Simulation summary

Compound & Space group & System & Method & Remark & Result & expt. \\
\hline
SnSiO4 & P2 & +2.4% biaxial strain in the (010) plane & rigid-ion Morse (force field) & - & E(ε) − E(0) 4.677 meV/atom; mean in-plane stress (negative in compression) 1.918 GPa & - \\
MnFeGa₂F₁₀ & C2/m & -1.5% biaxial strain in the (001) plane & DFT-PBE & - & magnetization M 0.64 μB per atom & - \\
V₃Pd₁₀Tl₉ & C2/m & - & DFT-PBE & - & magnetization M 0.13 μB per atom & - \\
MoW₃Se₈ & - & 2D form, +2% biaxial strain in its plane & GFN1-xTB (tight binding) & - & E(ε) − E(0) 8.731 meV/atom; average in-plane stress (tensile positive) 2.142 N/m & - \\
La₃Ni₃Bi₄ & I-43d & - & DFT-PBE & - & cell parameter a 9.975 Å & - \\
Ge₃Si₃N₈ & R3 & -0.75% uniaxial strain along [0001] & DFT-PBE & - & theoretical E_g 2.85 eV & - \\
W₂TiRuO₈ & Cm & - & MACE-MPA-0 (machine-learned potential) & - & atomic volume 12.6 A^3/atom & - \\
SnPbGe₂ & Cm & - & DFT-PBEsol & - & theoretical E_g 0.00 eV & - \\
InAl₃As₄ & Amm2 & - & DFT-PBE & - & atomic volume 24.9 A^3/atom & - \\
NbWSi₄ & F222 & - & DFT-PBE & doubtful: it includes the strain energy of another functional's geometry & ΔE_f -0.36 eV atom⁻¹ & - \\
SiS2-type BeBr₂ & - & - & LDA (VWN) & - & theoretical min. direct gap 5.117 eV & - \\
stishovite (SiO₂) & P4₂/mnm & - & RPBE & - & electron band mass 0.41 m₀ & SiO2 (amorphous): electron mass 0.5 m_e (film, tunnelling effective mass, thermally grown thin oxide, Fowler-Nordheim tunnelling) \\
4H-Cu & P6₃/mmc & - & MACE-MPA-0 (machine-learned potential) & without LO-TO splitting & maximum zone-center phonon frequency (no LO-TO splitting) 237 cm^-1 & - \\
Nb₂O₅ & P2/m & - & MACE-MPA-0+D3(BJ) (machine-learned potential) & doubtful & atomic volume 14.3 A^3/atom & Nb2O5 (C2/c): volume 11.91 Å³/atom (diffraction) \\
HgRuP₂ & R3m & at 6 GPa & DFT-PBE & - & D(E) averaged from about 0.2 eV below to about 0.2 eV above E_F 0.750 states/eV per atom; average Fermi velocity 3.955 10⁵ m/s & - \\
BaPbTiSnO₆ & F-43m & - & HSEsol & - & theoretical min. direct gap 4.253 eV & - \\